With GGA-PBEsol, we obtain for Hf3ZrO8 in P-4m2 (remark: doubtful) a reciprocal of the direction-averaged inverse hole effective mass of 1.258 m_0.
With r²SCAN, we obtain for Ga5AlAs6 in Cm (+0.5% biaxial strain in the (001) plane) a reciprocal of the direction-averaged inverse hole effective mass of 0.162 m_0, an E(ε) − E(0) of 0.454 meV/atom and a mean in-plane stress σ_∥ (positive = tensile) of 0.714 GPa.
Calculations on SrCaTi2O6 in I-42m with WC yield a calculated E_g of 2.23 eV.
Calculations on cubic perovskite lead metastannate in Pm-3m with GGA-PBE yield a calculated minimum direct energy gap of 2.600 eV. In experiments on PbSnO3 (Fd-3m), the band gap is 2.8 eV (powder, UV-vis diffuse reflectance).
Calculations on Al3GaO6 in R3 with GGA-PBEsol yield a reciprocal of the direction-averaged inverse hole effective mass of 1.797 m_0.
Calculations on Cd4HgTe5 in Imm2 (+1.5% [100] uniaxial strain) with DFT-LDA yield a m_e* of 0.03 m_0.
Calculations on HfTi3Si4 in P2_1/m ((001) plane strained biaxially by +3%) with GGA-PBE yield a cell length a of 6.847 Å, a b-axis length of 3.794 Å, a lattice parameter c of 10.01 Å, a volumetric mass density of 5.547 g/cm³, an average nearest-neighbor distance of 2.537 Å and a shortest bond length from Si to its first coordination sphere of 2.418 Å.
Calculations on CdZnGe4O10 in Amm2 (-2.4% biaxial strain in the (001) plane) with HSE yield a calculated minimum direct energy gap of 3.236 eV.
With AM05, we obtain for body-centered cubic molybdenum an elastic tensor component C44 of 110.4 GPa. In the lab, Mo (Im-3m) shows a C44 of 109.2 GPa (bcc, 298 K).
With PBE+D3(BJ), we obtain for WMoTe4 in P-6m2 (remark: doubtful) a reciprocal of the direction-averaged inverse hole effective mass of 1.389 m_0.
With SCAN, we obtain for CsCrP2Se7 in C2 (+1% uniaxial strain along [100]) a largest on-site spin moment of 2.975 μB.
Calculations on HgZnS2 in P3m1 with PET-OMAD-S+D3(BJ) (machine-learned potential) yield a bulk modulus B of 70 GPa.
With HSE, we obtain for ZrPtS4 in P2/m ((100) plane strained biaxially by +0.8%) a calculated minimum direct energy gap of 1.722 eV.
Calculations on Pt2Si (diplatinum silicide) in P6_3/mmc (at 3 GPa) with LAK yield a calculated E_g of 0.00 eV.
Calculations on C in Ia-3 (+2.4% biaxial strain in the (110) plane) with r²SCAN yield a m_e* of 0.40 m_0. In the lab, unstrained C (diamond, Fd-3m) shows an electron mass of 0.386 m_e (single crystal, conductivity, time-resolved cyclotron resonance).
With GGA-PBE, we obtain for GeZn6O7 in C2/m an avg. NN distance at the Ge site (6 neighbors) of 2.320 Å.
Calculations on MnS2 (manganese disulfide) in Fd-3m (FM state) with GGA-PBEsol yield a net magnetization of 0.93 μB per atom.
Calculations on PbSi3C2Ge2 in Cmm2 (-3% uniaxial strain along [001]) with r²SCAN+rVV10 yield a DOS near E_F (about ±0.2 eV) of 0.254 states/eV per atom.
Calculations on MgZnO2 in P4mm with rigid-ion Morse (force field) yield an average volume per atom of 9.3 Å3/atom.
Calculations on MnCoPd2 in Pmmm (-0.5% [001] uniaxial strain) with WC yield a net magnetization of 1.58 μB per atom.
With GGA-PBEsol, we obtain for TiVSi4 in Amm2 a cell length a of 3.552 Å, a b-axis length of 3.454 Å, a lattice parameter c of 13.01 Å, a volumetric mass density of 4.392 g/cm³, an average nearest-neighbor distance of 2.468 Å and a shortest bond length from Ti to its first coordination sphere of 2.542 Å.
Calculations on CdSiBi2 in I-42d with GGA-PBE yield an average volume per atom of 34.6 Å3/atom.
Calculations on HfAu2 in I4/mmm (at 2 GPa) with MACE-MPA-0 (machine-learned potential) yield an average volume per atom of 18.4 Å3/atom.
With GGA-PBEsol, we obtain for CdSnO3 (cadmium metastannate) in R32 (biaxially strained by +3% in the (0001) plane, cell otherwise fixed) (remark: doubtful) an E(ε) − E(0) of 26.14 meV/atom.